First-principles data

At the optB88-vdW level, cubic Lu₃InP (Pm3̄m, cubic) shows a density of electronic states g(E) within roughly 0.2 eV on either side of the Fermi level of 0.380 states/eV per atom.
At the PBE level, trigonal WTaN₂ (P3m1, trigonal) (at the lattice parameters of WMoN₂) shows a density of electronic states g(E) within roughly 0.2 eV on either side of the Fermi level of 0.762 states/eV per atom and a mean Fermi speed of 2.660 10⁵ m/s.
At the optB88-vdW level, hexagonal InAu₂Sb (P6̄m2, hexagonal) shows a density of electronic states g(E) within roughly 0.2 eV on either side of the Fermi level of 0.381 states/eV per atom and a mean Fermi speed of 8.953 10⁵ m/s.
According to PW91, hexagonal molybdenum monophosphide (-0.8% [0001] uniaxial strain) has a density of electronic states g(E) within roughly 0.2 eV on either side of the Fermi level of 0.416 states/eV per atom, a mean Fermi speed of 5.880 10⁵ m/s, a strain energy E_s of 1.146 meV per atom and a uniaxial stress σ (positive in tension) of -2.926 GPa.
At the PW91 level, NbPt (P63/mmc) shows a density of electronic states g(E) within roughly 0.2 eV on either side of the Fermi level of 1.038 states/eV per atom and a mean Fermi speed of 3.345 10⁵ m/s.
According to LDA, tetragonal LaAgSb₂ (P4/nmm, tetragonal) (remark: doubtful) has a density of electronic states g(E) within roughly 0.2 eV on either side of the Fermi level of 0.258 states/eV per atom.
According to PW91, cubic RhAl₃ (Pm3̄m, cubic) has a density of electronic states g(E) within roughly 0.2 eV on either side of the Fermi level of 0.337 states/eV per atom, a G_Hill of 41.32 GPa, a VRH-averaged elastic modulus E of 112.4 GPa, an elastic constant C11 of 199.3 GPa, an elastic constant C12 of 101.4 GPa and an elastic constant C44 of 36.89 GPa.
When PdTe2 (P-3m1) is measured, the plasma energy is 4.5 eV (roughly, in the basal plane, at a low temperature, from the optical conductivity's spectral weight, on a single crystal). When unstrained PdTe2 (P-3m1) is measured, the plasma energy is 4.5 eV (in the basal plane, 10 K, infrared reflectivity). According to PBEsol, merenskyite (palladium ditelluride) (+2.4% (0001) biaxial strain, out-of-plane dimension fixed) has a density of electronic states g(E) within roughly 0.2 eV on either side of the Fermi level of 0.479 states/eV per atom, a mean Fermi speed of 6.295 10⁵ m/s, a polarization-averaged intraband plasma energy of 5.351 eV, a free-carrier plasma energy in the ab plane of 5.567 eV, a c-axis unscreened plasma energy of 4.889 eV and a direction-averaged ρλ of 13.94 10⁻¹⁶ Ω m².
At the r2SCAN level, cubic TiTaMo₂ (Fm3̄m, cubic) shows a density of electronic states g(E) within roughly 0.2 eV on either side of the Fermi level of 1.181 states/eV per atom, a mean Fermi speed of 4.997 10⁵ m/s, a polarization-averaged intraband plasma energy of 7.835 eV and a direction-averaged ρλ of 5.000 10⁻¹⁶ Ω m².
At the PBE+D3 level, orthorhombic BaSn (Cmcm, orthorhombic) shows a density of electronic states g(E) within roughly 0.2 eV on either side of the Fermi level of 0.397 states/eV per atom and a mean Fermi speed of 3.406 10⁵ m/s.
At the PBE level, tetragonal RhIrAl₂ (P4/mmm, tetragonal) (at the lattice parameters of RhNiAl₂) shows a density of electronic states g(E) within roughly 0.2 eV on either side of the Fermi level of 0.276 states/eV per atom and a mean Fermi speed of 4.490 10⁵ m/s.
At the PBEsol+D3(BJ) level, B2 MgAg (Pm-3m) shows a density of electronic states g(E) within roughly 0.2 eV on either side of the Fermi level of 0.274 states/eV per atom and a mean Fermi speed of 12.81 10⁵ m/s.